First-principles data

r2SCAN+rVV10 predicts that Cs₂AgAuBr₆ (I4/mmm) has a ΔH_f of -1.08 eV/atom. r2SCAN gives Tm₃ScTe₆ (C2/m) (remark: without LO-TO splitting) a maximum zone-center phonon frequency (no LO-TO splitting) of 186 1/cm. BSE on r2SCAN predicts that (NO)(BF4) (Cm) has a N K-edge linear dichroism of 25.959 Mb and a redshift of the first nitrogen K-edge peak from the conduction band onset by the Bethe-Salpeter equation of 8.4 eV. a calculation of the electrons' pair interaction (RPA screening on LDA's bands) predicts that Zn8Al (R-3m) has a screened Coulomb parameter N(E_F)⟨W⟩_FS of 0.17. a learned potential, harmonic, on a structure that the potential relaxed and DFT didn't gives KLiI₂O₆ (R3) (element: K) a frequency of the softest zone-centre optic mode with a machine-learning interatomic potential (negative when imaginary) of 59 1/cm, a MLIP highest zone-center phonon frequency without the non-analytical correction of 817 1/cm, a lowest phonon frequency at cell-doubling wavevectors from a machine-learning potential (negative if imaginary) of 33 1/cm, a frequency of the most unstable phonon mode with a machine-learned interatomic potential (negative, or 0 if all modes are stable) of 0 1/cm, a highest phonon wavenumber calculated with a machine-learning force field of 857 1/cm and an average phonon frequency from a machine-learning interatomic potential of 312 1/cm. r2SCAN, of the electrons alone, at long wavelengths gives CsNbMoO6 (Ima2) an optical refractive index of 2.150 and a birefringence of 0.199. HSE06 gives Li₂HgSnTe₄ (I-4) an average volume per atom of 33.5 A^3/atom. r2SCAN gives Y₂(SO₄)₃ (Pbcn) a ΔH_f of -2.32 eV/atom. As measured, Y2(SO4)3 (phase not stated) has a formation enthalpy of -3952 kJ/mol, or -2.409 eV/atom (298 K). PBEsol gives CaCdSn2 (P4/mmm) an average volume per atom of 24.7 A^3/atom. r2SCAN gives NaRhH₃ (P6₃/mmc) a density ρ of 4.42 g/cm^3, an energy above the convex hull of competing phases of 69 meV per atom, an E_coh per atom of 2.97 eV/atom and a DOS at the Fermi level of 0.08 per eV per atom. rev-vdW-DF2 predicts that Tl₂IBr (Pmma) has a theoretical E_gap of 1.64 eV. HSE06+D3 predicts that Na₉H₄F₅ (P2/m) has a theoretical E_gap of 5.46 eV. r2SCAN, for the best-conducting or the mean polarisation predicts that NbPt₂ (Immm) (wavelength: 633, thickness: 10) has a ħω_p of the lowest plasmon (most conductive polarisation or polarisation average) of 12.64 eV. r2SCAN+rVV10 gives Na₂TeO₃ (P2₁/c) an energy above the convex hull of competing phases of -55 meV per atom. r2SCAN, harmonic predicts that SmNbO₄ (C2/c) has a lowest zone-centre optical mode frequency calculated with r2SCAN (negative if imaginary) of 117 1/cm, a highest optical phonon frequency at the Gamma point calculated with r2SCAN without LO/TO splitting of 811 1/cm, a lowest r2SCAN phonon frequency at zone-boundary points q = G/2 (negative if imaginary) of 61 1/cm, a largest imaginary phonon frequency (r2SCAN, given as negative, 0 if none) of 0 1/cm, a phonon cutoff frequency from r2SCAN of 840 1/cm and an average phonon frequency (r2SCAN) of 357 1/cm. Measurements on it find a highest zone-centre phonon of 808.7 cm⁻¹ (polycrystal, Raman). r2SCAN predicts that TlAuTe (P2₁3) has an average volume per atom of 30.8 A^3/atom. optB86b-vdW predicts that Tl₅BiGe₂I₁₂ (R3) has a density ρ of 5.81 g/cm^3 and an energy above the convex hull of competing phases of 59 meV per atom. r2SCAN gives Ag2CdGeS4 (Pmn21) an ε_s of 9.3. r2SCAN predicts that LiTi₂WIn₂ (P4/mmm) has a ΔH_f of -0.23 eV/atom. r2SCAN+rVV10 gives ScSiH (Cmcm) a spectral bandwidth of optical hyperbolicity of 0.00 eV, a chroma in the L*a*b* color space of 3, a L* of 77, an a* of 0.00, a b* of 3 and a lowest of the three principal plasma energies of 2.81 eV. r2SCAN+rVV10 with independent particles and HSE06's gap, where absorption reaches 1 per μm gives g-C₃N₄ (P-6m2) an E(α = 1 μm⁻¹) of 3.24 eV. r2SCAN+rVV10 predicts that NbSe2Cl2 (C2/m) has a maximum eigenvalue of the hole effective-mass tensor of 6.52 mₑ, a VB1–VB2 splitting at the VBM of 1.11 eV, a smallest splitting between the lowest and next conduction bands near the conduction band minimum of 0.87 eV, a closest approach in energy of the top valence band to the next lower band around the VBM of 0.89 eV and an average in-plane m_e* of 0.70 mₑ. r2SCAN gives LiNiSb₂ (P-3m1) an intraband plasma energy at the r2SCAN level of 5.09 eV, a line resistivity at 8 nm linewidth and 300 K (square cross-section, r2SCAN) of 26.7 μΩ-cm, a Ziman resistivity ρ_e-ph at T = 77 K (r²SCAN) of 2.60 μΩ-cm, a temperature coefficient of resistivity (TCR) due to electron-phonon scattering at 300 K, calculated with r2SCAN of 0.36 % per K, a Drude relaxation time at 300 K (r2SCAN) of 13.2 fs and a maximum-to-minimum directional resistivity ratio from the r²SCAN functional of 2.63. PBEsol gives Heusler Ru₂TiAl a resistivity ρ at 300 K of 21.8 μΩ-cm.